Calculated properties

OsAl2 in I4/mmm; QSGW; theoretical band gap 0.5 eV
Fe₂O(BO₃) warwickite in No. 14; r2SCAN+U; theoretical band gap 0.9 eV
C₄H₄N₈ in No. 14; HSE; theoretical band gap 3.3 eV
tin fluoride SnF₄ in No. 139; HSE; theoretical band gap 5.7 eV
copper cadmium bromide Cu₂CdBr₄ in No. 121; HSE; theoretical band gap 2.4 eV
potassium strontium iodide K₂Sr₃I₈ in No. 12; HSE; theoretical band gap 5.1 eV
YInO3 in Pm-3m; HSE; theoretical band gap 2.8 eV [measured: YInO3 (P63cm): band gap 3.8 eV (powder, diffuse reflectance edge)]
samarium vanadium antimonide SmVSb₃ in No. 57, no spin; r²SCAN (remark: 4f levels left out); theoretical band gap 0.0 eV
Mg3HgS4 in P-43m; GW (G₀W₀@HSE06); theoretical band gap 3.8 eV
cesium bismuth oxide Cs₂Bi₂O₅ in No. 1; HSE; theoretical band gap 3.1 eV
lithium nickel oxide LiNiO₂ in No. 12; r²SCAN; theoretical band gap 0.6 eV [measured: LiNiO2 (R-3m): band gap 0.4 eV (powder)]
scandium indium sulfide ScIn₃S₆ in No. 141; HSE; theoretical band gap 1.8 eV